Simulation summary

| Compound | Space group | Case | Theory | Theoretical minimum direct band gap [eV] | measured |
|---|---|---|---|---|---|
| LuGa<sub>2</sub>AlO<sub>6</sub> | Cm, #8 | - | HSE06@PBE | 4.636 | - |
| ZrGeO4 | P2/c | - | mBJ | 4.853 | - |
| HfZrO4 | I41/amd | - | r2SCAN | 3.991 | - |
| 3R-WS2 | R3m | - | HSE06@PBE | 2.454 | smallest direct gap = 2.06 eV (3R, 77 K, A exciton transition energy, exciton binding not added) |
| zinc-blende BP | F-43m | -1.5% uniaxial strain along [111] | GFN1-xTB (tight binding) | 3.059 | BP (F-43m): smallest direct gap = 4.25 eV (film, photo- and electroreflectance) |
| rutile germanium dioxide | P4<sub>2</sub>/mnm, #136 | - | HSE06@PBE | 3.170 | band gap = 4.68 eV (rutile, 10 K, optical absorption) |
| MoSe<sub>2</sub> (molybdenum diselenide) | - | two-dimensional crystal, +0.5% uniaxial strain in its plane, at right angles to a shortest lattice vector | PBEsol | 1.550 | - |
| kesterite-type CZTS | - | - | PBE | 0.207 | - |
| NaLiZnS2 | I-4m2 | - | PBEsol | 2.083 | NaLiZnS2 (alloy, P-3m1): band gap = 3.41 eV (UV-Vis transmission) |
| ordered Sn<sub>0.5</sub>Si<sub>0.5</sub>O<sub>2</sub> | C222<sub>1</sub>, #20 | +1.6% uniaxial strain along [100] | PBE | 2.925 | - |
| TiO<sub>2</sub> (titanium dioxide) | P6<sub>2</sub>22, #180 | -3% biaxial strain in the (11-20) plane | revPBE | 3.685 | unstrained TiO2 (anatase, I41/amd): smallest direct gap = 3.5 eV |
| ordered In<sub>0.5</sub>Al<sub>0.5</sub>Se<sub>0.5</sub>Te<sub>0.5</sub> | P3m1, #156 | +1.6% biaxial strain in the (0001) plane, other dimensions held | HSE06@PBE | 0.903 | - |
| ordered Na<sub>0.5</sub>Li<sub>0.5</sub>Se<sub>0.75</sub>S<sub>0.25</sub> | P3m1, #156 | - | GW (G0W0 from PBE) | 1.506 | - |
| Ga4Al2SbPAs4 | C2 | - | HSE06@PBE | 1.307 | - |
| B4 magnesium selenide | - | - | PBEsol | 2.530 | MgSe (zincblende, F-43m): band gap = 4.0 eV |
| rock-salt ZnO | Fm-3m | - | PBE0@PBE | 4.048 | ZnO (P63mc): band gap = 3.37 eV (powder, 10 K, photoluminescence) |
| 2H-aluminum phosphide | - | at 2 GPa | B3PW91 | 3.819 | AlP (cubic, F-43m) at ambient pressure: smallest direct gap = 3.6 eV (4.2 K, at Γ point) |
| MgZn<sub>3</sub>SnO<sub>6</sub> | R3m, #160 | - | RPBE | 0.287 | - |
| In<sub>4</sub>HfGeSi<sub>2</sub>O<sub>14</sub> | Cm, #8 | - | AM05 | 2.492 | - |
| SnSb<sub>2</sub>Te<sub>4</sub> | - | two-dimensional crystal | r2SCAN | 0.797 | - |
| ordered MgS<sub>0.5</sub>Se<sub>0.5</sub> | P3m1, #156 | at 4 GPa | HSE06@PBE | 4.007 | - |
| Li<sub>3</sub>Bi (lithium bismuthide) | Fm-3m, #225 | at 2 GPa | r2SCAN | 1.893 | - |
| ordered In<sub>0.5</sub>Ga<sub>1.5</sub>O<sub>3</sub> | R3, #146 | on the lattice of Al3InO6 | PBE | 2.909 | In0.5Ga1.5O3 (alloy, monoclinic beta-Ga2O3 type (dominant), C2/m): band gap = 4.55 eV (film) |
| ice VIII (water) | I4<sub>1</sub>/amd, #141 | -1% biaxial strain in the (001) plane | r2SCAN | 6.233 | unstrained H2O (ice, P63/mmc): optical gap = 7.4 eV (ultraviolet absorption edge) |